DFT results

compound	space group	case	lab value	functional	remark	result
RuMnSr₃O₇	Cmcm	-	-	r2SCAN	-	volume 12.8 Å^3/atom
tristrontium aluminate	C2/c	(111) surface	-	r2SCAN	-	γ_surf 0.94 J/m²
HgZnSe2	I-42d	(110) surface	-	r2SCAN	-	IP 5.74 eV
V2WMo	Fm-3m	(210) surface	-	r2SCAN	-	γ_surf 3.30 J/m²
Ba3YbTi4(PO4)8	C2	no spin	-	r2SCAN+U	-	enthalpy of formation -3.02 eV/atom
Bi₄Au₂K	P4₂/mnm	(100) surface	-	r2SCAN	-	r²SCAN adsorption energy of OH -0.12 eV; r²SCAN adsorption energy of OOH 3.29 eV; E_ads(OH) − E_ads(OOH) (r2SCAN) -3.408 eV
zircon-type lanthanum vanadate	-	Co_V	-	the study of a defect (r2SCAN, along one configuration coordinate)	-	full width at half maximum of the defect emission at room temperature 0.74 eV; Huang-Rhys factor of the defect 15.1
CuZr₂As	P2₁/m	-	-	r2SCAN	-	magnetic moment per atom 0.00 μB per atom
Ag2BeGeSe4	I-4	-	-	HSE06	-	formation energy of the most stable exchange antisite pair 0.98 eV
Ag₂SrSiSe₄	I-42m	-	-	HSE06	-	volume 25.3 Å^3/atom
Mo₁₅CrCa₈O₃₂	C2/m	-	-	r2SCAN+U	-	magnetic moment per atom 0.00 μB per atom
BiScB₂O₆	R-3	-	-	r2SCAN	-	shear modulus of elasticity 64 GPa; E 168 GPa
CoSi₁₅N₃₂	R-3	(02-21) surface	-	r2SCAN	-	γ_surf 2.36 J/m²
Sn₂Ta	Fddd	(011) surface	-	r2SCAN	-	γ_surf 1.15 J/m²
AuTi₃N	Pm-3m	(210) surface	-	PBEsol	-	γ_surf 2.64 J/m²
gamma-phase Zn₁₁Ni₂	-	-	volume 13.65 Å³/atom (diffraction)	r2SCAN	-	volume 13.2 Å^3/atom
Lu₂H₃	P4₂/mcm	(111) surface	-	r2SCAN	-	r²SCAN adsorption energy of OH -3.01 eV; r²SCAN adsorption energy of OOH 2.18 eV; E_ads(OH) − E_ads(OOH) (r2SCAN) -5.194 eV
Mg₂PN₃	Cmc2₁	Ru_P	-	r2SCAN, against HSE06's band edges	-	donor energy level below the bottom of the conduction band 3.69 eV; acceptor level above the VBM 2.78 eV; depth of the deepest CTL from the closest band edge 2.28 eV
Al₈Li₈Rb₁₆H₄₇Cl	P1	-	-	r2SCANh	-	magnetic moment per atom 0.00 μB per atom
CuBa₂O₃	Immm	(001) surface	-	r2SCAN+rVV10	-	γ_surf 0.61 J/m²
thortveitite-type cadmium pyroarsenate	-	-	-	r2SCAN	-	magnetic moment per atom 0.00 μB per atom
MoSn₃Zn₄P₁₆O₄₈	P1	-	-	PBE0	the magnetic order is undecided	maximum local magnetic moment 2.18 μ_B; net magnetization 0.04 T
HfRuGe2	Pbam	-	-	PBEsol	-	ρ 11.12 g/cm³; energy relative to competing phases 2 meV per atom; Fermi-level density of states 0.41 per eV per atom
Al₈Fe₄Y	I4/mmm	(100) surface	-	RPBE	-	DFT (RPBE) adsorption energy for H* -0.53 eV; E_ads of OH (RPBE) -1.04 eV; ΔE(*H) − ΔE(*OH) (GGA-RPBE) 0.51 eV